Within AM05, Ba2Ag4InSi3 in P-4m2 is found to have a density of electronic states g(E) within roughly 0.2 eV on either side of the Fermi level of 0.478 states/eV per atom.
Within SevenNet-l3i5 (machine-learned potential), Ca3Ag4In2 in C2/m (-2.4% uniaxial strain along [100]) is found to have an E_strained − E_unstrained of 1.799 meV per atom and a longitudinal stress in uniaxial tension (+) or compression (−) of -0.977 GPa.
Within DFT (r2SCAN), Sc2NiC4 in Ibam is found to have a density of electronic states g(E) within roughly 0.4 eV on either side of the Fermi level of 0.242 states/eV per atom.
Within hybrid DFT (HSE06), CuMnO2 in P-1 is found to have a largest local spin magnetic moment μ_spin of 3.758 μB. As measured, it has an ordered moment of 3.05 μB (triclinic, magnetically ordered, powder, for Mn, earlier neutron diffraction).
Within hybrid DFT (HSE06), rhombohedral perovskite LaNiO3 (+3% biaxial (0001) strain at constant perpendicular cell length) is found to have a calculated bandgap energy of 0.00 eV. Experimentally, unstrained LaNiO3 (R-3c) has a band gap of 0 eV (a metal, no gap).
CsPo in Pbam (biaxially strained by +2% in the (001) plane) was studied in DD-r²SCANH, where its calculated bandgap energy equals 1.62 eV.
Within rev-vdW-DF2, SeOCl2 in P2_1/m (at a pressure of 0.5 GPa) is found to have an E_onset (α = 10 μm⁻¹) of 3.000 eV, a 589 nm reflectivity of 19.37 %, an optical constant n at 589 nm of 2.572, a 589 nm extinction coefficient of 0.000, an optical constant n at 193 nm of 1.685 and a 193 nm extinction coefficient of 0.360.
Within HLE16, GaSb2Se in C2/m (started as C2/m) is found to have a calculated lowest direct bandgap of 0.940 eV.
TlNO2 in P3_121 was studied in optB88-vdW, where its effective mass of electrons equals 1.12 mₑ.
bcc V (+2.25% uniaxial strain parallel to [111]) was studied in EV93, where its density of electronic states g(E) within roughly 0.2 eV on either side of the Fermi level equals 1.774 states/eV per atom and its average electron speed at the Fermi level equals 3.882 10⁵ m/s.
TiV3Mo8 in P-4m2 was studied in PET-OMat-S (machine-learned potential), where its formation enthalpy equals 0.27 eV/atom.
C8H8I4 in P21/c was studied in HSEsol+SOC, where its effective mass of electrons equals 1.74 mₑ.
Within DFT (PBEsol), SrPd4O8 in R-3m is found to have a formation enthalpy of -0.80 eV/atom.
Within DFT (r2SCAN), TiCu5 in F-43m (+1% uniaxial strain parallel to [110]) is found to have a ρ of 8.066 g/cm3, a mean distance to the closest neighbouring atom of 2.494 Å, a shortest Ti nearest-neighbour distance of 2.768 Å, a maximum distance from Ti to its first-shell neighbors of 2.916 Å and a mean strain normal to the load axis of -0.292 %.
C16H10HgN4S4 in C2 (at a pressure of 3 GPa) was studied in r²SCAN+D4, where its cell volume per atom equals 10.6 Å3/atom. In experiments on C16H10HgN4S4 (C2) at ambient pressure, the volume is 12.51 Å³/atom (105 K, diffraction).
Within r²SCAN+rVV10, LiFeBr2I2 in C2 is found to have a largest local spin magnetic moment μ_spin of 3.809 μB.
Within DFT (PBEsol), Ag3VSSe3 in R3m is found to have a lowest ω_opt(Γ) (< 0 if imaginary) of 38.98 cm^-1.
1T-TiTe2 (+1% uniaxial strain parallel to [11-20]) was studied in DFT (LDA), where its density of electronic states g(E) within roughly 0.2 eV on either side of the Fermi level equals 0.483 states/eV per atom, its average electron speed at the Fermi level equals 4.538 10⁵ m/s, its E_strained − E_unstrained equals 0.477 meV per atom and its longitudinal stress in uniaxial tension (+) or compression (−) equals 0.801 GPa.
PdSnF6 in R-3m was studied in N12, where its cell volume per atom equals 12.9 Å3/atom.
Within PBEsol+SOC, NiAs-type CrTe in P63/mmc is found to have a magnetic moment of 1.71 μ_B/atom. Measurements on it find a saturation moment per atom of 1.23 μB (NiAs type).
Hf4Mn in I4/m (lattice fixed to that of Ta4Mn) was studied in MACE-MPA-0 (machine-learned potential), where its c44 equals 64.59 GPa, its Poisson's ratio from the Hill-averaged bulk and shear moduli equals 0.416, its vL (polycrystal) equals 4.000 km s⁻¹, its speed of sound (shear waves, polycrystal) equals 1.514 km s⁻¹ and its ΘD (elastic) equals 200.2 K.
Within DFT (PBEsol), Rh3Ni5 in I-4m2 is found to have a density of electronic states g(E) within roughly 0.2 eV on either side of the Fermi level of 1.696 states/eV per atom, a spin polarization ratio near the Fermi energy of -24.47 % and a largest local spin magnetic moment μ_spin of 0.598 μB.
Within PET-OMAD-S (machine-learned potential), ZrPt2In in P4_2/mmc is found to have a speed of sound (shear waves, polycrystal) of 1.486 km s⁻¹ and a ΘD (elastic) of 191.1 K.
CBrN in Imm2 was studied in HSE06+D3, where its calculated bandgap energy equals 6.36 eV.